DFT results

At the GGA-PBEsol level, Al2 Be1 Pd3 (space group Cmmm, No. 65) shows an incompressibility of 174 GPa.

At the r²SCAN level, Bi2 Se1 Sr4 (space group Pbam, No. 55) shows an incompressibility of 31 GPa.

According to r2SCAN+rVV10, B6 O13 Zn4 (space group I-43m, No. 217) has an incompressibility of 205 GPa. Experiment gives B6 O13 Zn4 (I-43m) a bulk modulus of 196 GPa (from ultrasonic elastic constants).

At the r²SCAN level, Al3 Fe1 Ru2 (space group Cmmm, No. 65) (no spin) shows an incompressibility of 211 GPa.

At the r²SCAN level, Rh2GaAl (space group Fm-3m) shows an incompressibility of 216 GPa.

According to r²SCAN, SrCu2GeSe4 (space group P3121) has an incompressibility of 52 GPa.

At the r²SCAN level, B2 ScPd shows an incompressibility of 122 GPa.

According to r²SCAN, NbFe2 (space group Fd-3m) has an incompressibility of 178 GPa.

According to r2SCAN+rVV10, Hf1 Na2 Te3 (space group C2/c, No. 15) has an incompressibility of 32 GPa.

At the r²SCAN level, Al1 Bi1 Ir1 Na1 Ru2 Ti3 (space group I-4m2, No. 119) shows an incompressibility of 85 GPa.

At the r2SCAN+rVV10 level, Bi1 H2 Li1 O4 (space group C2/m, No. 12) shows an incompressibility of 53 GPa.

At the r2SCAN+D4 level, Bi1 I1 Te3 V2 (space group P3m1, No. 156) shows an incompressibility of 30 GPa.

According to r²SCAN, FeSi-type CoGe has an incompressibility of 154 GPa.

At the r2SCAN+rVV10 level, Sc1 Si1 Te3 (space group R-3, No. 148) shows an incompressibility of 26 GPa.

At the r²SCAN level, N17 V16 (space group P-6m2, No. 187) shows an incompressibility of 352 GPa.

At the r2SCAN+rVV10 level, Pb1 S2 (space group P-3m1, No. 164) shows an incompressibility of 34 GPa.

At the r²SCAN level, SrSc7In8Te16 (space group C2/m) shows an incompressibility of 35 GPa.

According to r²SCAN, Li3InN2 (space group Ia-3) has an incompressibility of 95 GPa.

At the r²SCAN level, Ba1 Pt1 Si1 (space group Cmce, No. 64) shows an incompressibility of 71 GPa.

At the r²SCAN level, Ge2 Os5 Ti3 (space group R-3m, No. 166) shows an incompressibility of 274 GPa.

According to r²SCAN, Ga1 Pd1 Y1 (space group Pnma, No. 62) has an incompressibility of 103 GPa.

According to r²SCAN, Ge3 Pd2 Pt1 (space group Pnma, No. 62) has an incompressibility of 144 GPa.

According to r2SCAN+rVV10, B8 Eu1 F32 Mg3 (space group C2/m, No. 12) has an incompressibility of 29 GPa.

According to r2SCAN+rVV10, Cu(BF4)F2 (space group C2/m) has an incompressibility of 30 GPa.

According to r²SCAN, Nb4 Pt1 Zn2 (space group Cmmm, No. 65) has an incompressibility of 189 GPa.

At the r2SCAN+rVV10 level, Bi2 Ca1 O4 (space group C2/m, No. 12) shows an incompressibility of 56 GPa.

According to r2SCAN+rVV10, Y8HfN8F2 (space group R-3m) has an incompressibility of 146 GPa.

At the r²SCAN level, Ag2 Al2 Au1 Ga4 Li3 O12 (space group Cmcm, No. 63) shows an incompressibility of 154 GPa.

At the r2SCAN+U level, Mg1 O8 Pb1 V2 (space group C2/m, No. 12) shows an incompressibility of 75 GPa.

According to r²SCAN, Zr4Ta9C11 (space group P-1) has an incompressibility of 250 GPa.

At the r²SCAN level, Ta1 Zr2 (space group P-3m1, No. 164) shows an incompressibility of 116 GPa.

At the r²SCAN level, As1 Ga1 In1 P1 (space group R3m, No. 160) shows an incompressibility of 70 GPa.